DFT results

[DFT (r2SCAN)] triclinic Ga2ZnS2TeSe (space group P1), +0.8% [001] uniaxial strain: volume = 24 Å³ per atom
[DFT (r2SCAN)] orthorhombic W2MoC (space group Cmcm): volume = 13 Å³ per atom
[DFT (r2SCAN)] tetragonal Lu2AsBi (space group P4/nmm): volume = 30 Å³ per atom
[SevenNet-0 (machine-learned potential)] orthorhombic W2B3 (space group Imm2), (100)-plane biaxial strain: +0.5%: volume = 10 Å³ per atom
[DFT (r2SCAN)] orthorhombic VO2 (space group Cmcm), (001)-plane biaxial strain: +2.25%: volume = 12 Å³ per atom; vs observed: unstrained VO2 (P21/c): volume 9.84 Å³/atom (diffraction)
[OFR2] tetragonal SnRb2Cl4I2 (space group I4/mmm): volume = 33 Å³ per atom
[hybrid DFT (HSE06)] Ca4Ni4Al (space group C2/m), -0.75% biaxial strain in the (010) plane: volume = 20 Å³ per atom
[DFT-PBEsol] B2PAs (space group I-42d), +0.8% uniaxial strain along [001]: volume = 13 Å³ per atom
[PET-OMat-S+D3(BJ) (machine-learned potential)] SrCaO2 (space group R-3m), +1% biaxial strain in the (0001) plane: volume = 16 Å³ per atom
[DFT (r2SCAN)] LiN3 (space group R-3m): volume = 11 Å³ per atom
[DFT (r2SCAN)] rhombohedral Ni2CoRuSi8 (space group R-3m), external pressure of 3 GPa: volume = 13 Å³ per atom
[DFT-PBEsol] trigonal TiTa2Ge3C6 (space group P3m1): volume = 13 Å³ per atom
[hybrid DFT (HSE06)] Pb5SnSe6 (space group C2/m): volume = 29 Å³ per atom
[PET-MAD-S 1.6 (machine-learned potential)] tetragonal Cu4Pd (space group P4_2/m), (001)-plane biaxial strain: +1.2%: volume = 12 Å³ per atom; vs observed: unstrained Cu4Pd (P42/m): volume 12.44 Å³/atom (diffraction)
[HSEsol] orthorhombic Al5Ru6W (space group Cmmm): volume = 13 Å³ per atom
[Stillinger-Weber (force field)] monoclinic Zn2HgCdS4 (space group C2): volume = 22 Å³ per atom